Calculated properties

According to DFT (PBEsol), Rb2SbBr6 in Fm-3m, #225 (-1% biaxial strain in the (001) plane) has a density of states within about 0.2 eV of the Fermi energy of 0.313 states/eV per atom, an elastic strain energy of 0.499 meV atom⁻¹ and an average in-plane stress (tensile positive) of -0.219 GPa. According to DFT-LDA, ordered Sn0.5Ge0.5O2 in Pnc2, #30 has an E_form of -1.99 eV/atom. According to DFT (PBE), GaCuSSe in Cc, #9 (+1.5% biaxial strain in the (001) plane) has a calculated energy band gap of 0.27 eV. In the lab, unstrained GaCuSSe (I-42d) shows an optical gap of 1.92 eV (temperature not clearly stated, probably 77 K, absorption). At the MACE-MPA-0 (machine-learned potential) level, Nb2VRe in P2/m shows an atomic volume of 16.1 Å^3/atom. At the PET-OMAD-S (machine-learned potential) level, WO3 in Pm-3m, #221 (+0.5% biaxial strain in the (001) plane) shows an atomic volume of 13.9 Å^3/atom. Experiment gives unstrained WO3 (P21/c) a volume of 13.24 Å³/atom (diffraction). According to PBE0, Mg3SiGe2N6 in P31c has a calculated energy band gap of 2.54 eV. According to TPSS, a sheet of CPH6F has an electron effective mass m* of 0.92 m₀. At the DFT (PBE) level, Sc2PbSnO6 in Pmm2 (remark: doubtful: it includes the strain energy of another functional's geometry) shows an E_form of -1.98 eV/atom. According to DFT (PBE), a sheet of BiSbS3 has an electron effective mass m* of 0.15 m₀. According to DFT (PBE), InAl2Ni in P2/m, #10 (+2.4% biaxial strain in the (001) plane) has a density of states within about 0.2 eV of the Fermi energy of 0.319 states/eV per atom and an average in-plane stress (tensile positive) of 2.999 GPa. At the DFT (PBEsol) level, B2 YMg (started as CsCl type) shows an atomic volume of 26.5 Å^3/atom. Experimentally, it has a volume of 27.37 Å³/atom (diffraction). At the DFT-LDA level, Al2S3 in Cc, #9 (remark: doubtful: it includes the strain energy of another functional's geometry) shows an E_form of -1.16 eV/atom. In the lab, Al2S3 (P61) shows a formation enthalpy of -172.9 kcal/mol (298 K, combustion microbomb calorimetry).